First-principles data

Within SCAN, VMoCo2Si2 (No. 115) (remark: doubtful) is found to have a density of states N(E) averaged over approximately EF ± 0.4 eV of 0.728 states/eV per atom.
Within GLLB-SC, CdInAlO4 (No. 160) is found to have a calculated width of the largest electronic gap close to EF of 2.644 eV and a calculated HOMO-LUMO gap of 2.644 eV.
The (11-20) facet of HfZrVN3 (No. 156) (9.5 Å thick layer) was studied in r²SCAN (remark: doubtful), where its density of states N(E) averaged over approximately EF ± 0.2 eV equals 0.412 states/eV per atom.
Within optB88-vdW, a P atom occupying a S lattice site (P_S) in W2SSe3 (No. 164) (25% P doping) (remark: doubtful) is found to have a M_tot per cell of 0.177 μ_B and a largest single-site spin moment (m_max) of 0.077 μ_B.
Within r²SCAN, HfTh3Pd12 (No. 164) is found to have a D_calc of 12.55 g/cc, a mean NN distance of 2.873 angstrom, a lattice parameter a of 5.816 angstrom, a length of lattice vector c of 9.716 angstrom, an average distance from Th to its 12 nearest neighbors of 2.946 angstrom and an average distance from Hf to its 12 nearest neighbors of 2.910 angstrom.
Within SCAN, Sn2Ge3Si7 (P3m1) is found to have a density of states N(E) averaged over approximately EF ± 0.4 eV of 0.093 states/eV per atom.
CuSe2 (Pnnm) was studied in GGA-PBE, where its E_form equals -0.09 eV atom⁻¹. When it is measured, the formation enthalpy is -43.1 kJ/mol (at 298 K, by calorimetry).
Within r²SCAN, a (110)-oriented slab of LiZnP (lithium zinc phosphide) (t ≈ 14 Å, outermost Li atoms replaced with Cu) is found to have a valence band maximum below the vacuum level of 4.84 eV.
Within r2SCAN+SOC, TaSnS2Se2 (No. 6) is found to have a density of states N(E) averaged over approximately EF ± 0.4 eV of 0.309 states/eV per atom.
Within GGA-PBE, a Mo atom occupying a Ti lattice site (Mo_Ti) (next to 2 C and 1 N) in Ti4CN (No. 65) (sublattice concentration 1/16) is found to have a density of states N(E) averaged over approximately EF ± 0.4 eV of 0.534 states/eV per atom.
tetrataenite (FeNi) was studied in WC, where its density of states N(E) averaged over approximately EF ± 0.2 eV equals 0.632 states/eV per atom, its average band velocity magnitude at EF equals 4.492 10⁵ m/s, its near-EF spin polarization equals -24.46 % and its largest single-site spin moment (m_max) equals 2.515 μ_B. In experiments on FeNi (alloy, Fm-3m), the ordered moment is 2.6 μB (for Fe, neutron diffuse scattering).
A 2D sheet of BiSbSeTe2 (No. 12) (3 ML) was studied in r²SCAN, where its electron affinity (EA) equals 4.46 eV.
In3Al2GaN6 (C2/m) was studied in GGA-PBE, where its average volume per atom equals 10.9 Å3/atom.
A sheet of alpha-SnSe (Pnma) (3 layers) was studied in GGA-PBE, where its valence band maximum below the vacuum level equals 4.27 eV. Measurements on SnSe (orthorhombic (GeS-type, Pnma)) find an ionisation energy of 4.92 eV ((100) face, XPS secondary cut-off).
Within LDA, a 2D sheet of WMoS2Se2 (No. 6) (2 ML) is found to have an electron affinity (EA) of 4.29 eV.
Within rev-vdW-DF2, a sheet of MoSn2S6 (R-3) (2 layers) (remark: doubtful: the cells may differ in a second way, such as a distortion that only some of them made, so their differences needn't come from the stated change) is found to have an energy of cleavage of 0.26 J m⁻².
Within GGA-PBE, a Mn atom occupying a vanadium lattice site (Mn_V) in Heusler VCo2Sn (sublattice concentration 1/8) is found to have a density of states N(E) averaged over approximately EF ± 0.4 eV of 0.812 states/eV per atom, a near-EF spin polarization of 49.12 %, a M_tot per cell of 26 μ_B and a largest single-site spin moment (m_max) of 3.467 μ_B.
Within GGA-PBEsol, a neutral Sn vacancy (next to 3 S and 3 Se) in Sn3SSeTe (P3m1) (24-atom cell, from the pure elements) is found to have an energy of formation of 0.87 eV.
Within HSE, a 2D sheet of Ge4H is found to have a calculated Eg^dir of 0.808 eV.
CaSeO4 (calcium selenate) (No. 88) was studied in HSE06@PBE, where its calculated width of the largest electronic gap close to EF equals 5.800 eV and its calculated HOMO-LUMO gap equals 5.800 eV.
The (11-20) facet of In2GaAl2As5 (No. 160) (4.1 Å thick layer) was studied in r2SCAN+rVV10, where its valence band maximum below the vacuum level equals 5.62 eV.
Neutral antisite Zr on the Hf sublattice (Zr_Hf) in HfZrO4 (hafnium zirconate) (No. 88) (24-atom supercell) was studied in HSE06@PBE, where its calculated width of the largest electronic gap close to EF equals 6.212 eV and its calculated HOMO-LUMO gap equals 6.212 eV.
Within GGA-PBEsol, an In atom occupying a Si lattice site (In_Si) (site 1 of 2) in 4H-carborundum ((0001)-oriented, in-plane biaxial strain of +1%, 1 of 16 sites doped) is found to have a lattice parameter a of 3.110 angstrom, a length of lattice vector c of 10.24 angstrom, an average distance from the dopant site to its 4 nearest neighbors of 2.118 angstrom and a change in average atomic volume of 1.566 %.
Within GGA-PBE, PtCuSn2 (No. 58) is found to have a lattice parameter a of 5.311 angstrom, a b of 7.098 angstrom, a length of lattice vector c of 4.247 angstrom, a D_calc of 10.29 g/cc, a mean NN distance of 2.686 angstrom and a minimum atomic pair distance r_min of 2.656 angstrom.
The (001) surface of PtCu4 (Immm) (13.2 Å film) was studied in LDA, where its density of states N(E) averaged over approximately EF ± 0.2 eV equals 0.392 states/eV per atom.
Within optB86b-vdW, the (1 0 0) facet of NiPdGe2 (No. 31) (3.5 Å thick layer) is found to have a WF of 4.93 eV.
LuSc3S4 (Pm-3m) was studied in GGA-PBE, where its density of states N(E) averaged over approximately EF ± 0.4 eV equals 0.515 states/eV per atom, its shear modulus (VRH average) equals 52.63 GPa, its Hill-averaged Young's modulus equals 134.2 GPa, its highest Γ-point phonon frequency of the simulation cell equals 317.6 cm^-1, its ScS–LuS mixing energy (Fm-3m endmembers as reference) equals 3.946 meV atom⁻¹ and its Poisson's ratio (Hill) equals 0.275.
A 2D sheet of ZrPtSe3Te (No. 8) (2 ML) was studied in rev-vdW-DF2, where its density of states N(E) averaged over approximately EF ± 0.2 eV equals 0.249 states/eV per atom.
Within GGA-PBE, the (11-20) facet of ScAlN2 (No. 166) (6.1 Å thick layer) is found to have a surface energy of 2.33 J m⁻².
Within PET-MAD-S 1.6 (machine-learned potential), MgCd2HgSe4 (No. 8) is found to have an average volume per atom of 28.4 Å3/atom.
A neutral N vacancy in LiH2N (C2) (32-atom cell) was studied in r²SCAN, where its greatest distance moved by any host atom equals 1.265 angstrom.
A neutral Mn vacancy (site 2 of 2) in Mn3O4 (I41/amd) (28-atom cell) was studied in PW91 (remark: doubtful: the moment doesn't fit the electron count, so bands are partly filled on this k-mesh), where its M_tot per cell equals 4.263 μ_B and its largest single-site spin moment (m_max) equals 4.241 μ_B.